Calculated properties

GGA-PBEsol predicts that Hf2Si5C4Ge3 (R3m, #160) (at 1 GPa) has a theoretical band gap of 0.0 eV. r2SCAN0 predicts that GeAs4STe6 (P-3m1, #164) (+1.5% biaxial strain in the (0001) plane, other dimensions held) has a theoretical band gap of 1.0 eV. HSE gives Pb2H2Cl4 (P21/c, #14) a theoretical band gap of 1.4 eV. PBEsol+DMFT gives Ni3Al3Si (R-3m, #166) a theoretical band gap of 0.0 eV. GGA-PBEsol gives CrN (I4/mmm) (-2% biaxial strain in the (110) plane) a theoretical band gap of 0.0 eV. HSE gives BaTiAs2O8 (P-3, #147) (+1.5% biaxial strain in the (0001) plane) a theoretical band gap of 4.6 eV. LAK predicts that LuMn2Sn2 (I4/mmm, #139) (remark: not the ground state) has a theoretical band gap of 0.0 eV. HSE12s gives 4H-Ag (P63/mmc) a theoretical band gap of 0.0 eV. When Ag (Fm-3m) is measured, the band gap is 0 eV (a metal, no gap).